rock-salt YSe (Fm-3m): theory against experiment

### Lattice constant a
| source | value | notes |
|---|---|---|
| DFT-PBEsol | 5.691 Å | calculated |
| DFT (r2SCAN) | 5.759 Å | calculated |
| DFT (LDA) | 5.649 Å | calculated |
| DFT-PBE | 5.771 Å | calculated |
| lab | 5.71 Å | rock-salt |

### Superconducting temperature
| source | value | notes |
|---|---|---|
| anisotropic Eliashberg theory in r2SCAN | 6.8 K | calculated |
| isotropic Eliashberg theory in r2SCAN | 6.2 K | calculated |
| DFT (r2SCAN) | 6.2 K | calculated |
| anisotropic Eliashberg theory in PBEsol | 4.2 K | calculated |
| isotropic Eliashberg theory in PBEsol | 3.7 K | calculated |
| r2SCAN, by McMillan's formula | 6.4 K | calculated |
| r2SCAN, by Allen and Dynes formula | 6.7 K | calculated |
| lab | 4 K | single crystal |

### Volume
| source | value | notes |
|---|---|---|
| AM05 | 23.07 Å³/atom | calculated |
| DFT-PBEsol | 23.03 Å³/atom | calculated |
| DFT (r2SCAN) | 23.88 Å³/atom | calculated |
| SevenNet-l3i5 (machine-learned potential) | 24.19 Å³/atom | calculated |
| PET-OMAD-S (machine-learned potential) | 23.02 Å³/atom | calculated |
| SevenNet-0 (machine-learned potential) | 24.15 Å³/atom | calculated |
| N12 | 22.87 Å³/atom | calculated |
| DFT (LDA) | 22.39 Å³/atom | calculated |
| M06-SX | 23.8 Å³/atom | calculated |
| DFT-PBE | 24.01 Å³/atom | calculated |
| vdW-DF-cx | 23.46 Å³/atom | calculated |
| hybrid DFT (HSE06) | 23.61 Å³/atom | calculated |
| PET-MAD-S 1.6 (machine-learned potential) | 23.9 Å³/atom | calculated |
| PET-OMat-S (machine-learned potential) | 24 Å³/atom | calculated |
| lab | 23.19 Å³/atom | diffraction |
| lab | 23.76 Å³/atom | diffraction |

### Bulk modulus
| source | value | notes |
|---|---|---|
| DFT-PBEsol | 87.56 GPa | calculated |
| PW91 | 79.85 GPa | calculated |
| DFT-PBE | 79 GPa | calculated |
| BLYP | 69.76 GPa | calculated |
| r2SCAN+rVV10 | 88 GPa | calculated |
| PET-OMAD-S (machine-learned potential) | 76.98 GPa | calculated |
| DFT (LDA) | 93.97 GPa | calculated |
| DFT (r2SCAN) | 84.88 GPa | calculated |
| PET-OMat-S (machine-learned potential) | 74.65 GPa | calculated |
| SevenNet-l3i5 (machine-learned potential) | 77.46 GPa | calculated |
| lab | 82 GPa | - |

### Band gap
| source | value | notes |
|---|---|---|
| optB88-vdW | 0.00 eV | calculated |
| DFT-PBE | 0.00 eV | calculated |
| DFT (LDA) | 0.00 eV | calculated |
| optB86b-vdW | 0.00 eV | calculated |
| hybrid DFT (HSE06) | 0.00 eV | calculated |
| PW91 | 0.00 eV | calculated |
| LDA (VWN) | 0.00 eV | calculated |
| DFT (r2SCAN) | 0.00 eV | calculated |
| GW (G₀W₀@PBE) | 0.00 eV | calculated |
| M06-SX | 0.00 eV | calculated |
| DFT-PBEsol | 0.00 eV | calculated |
| vdW-DF2 | 0.00 eV | calculated |
| rev-vdW-DF2 | 0.00 eV | calculated |
| vdW-DF-cx | 0.00 eV | calculated |
| lab | 0 eV | a metal, no gap |

### Melting point
| source | value | notes |
|---|---|---|
| DFT (r2SCAN) | 2161 K | calculated |
| DFT-PBEsol | 2285 K | calculated |
| lab | 2380 K | polycrystal, visual polythermal analysis |
| lab | 2390 K | polycrystal, visual polythermal analysis |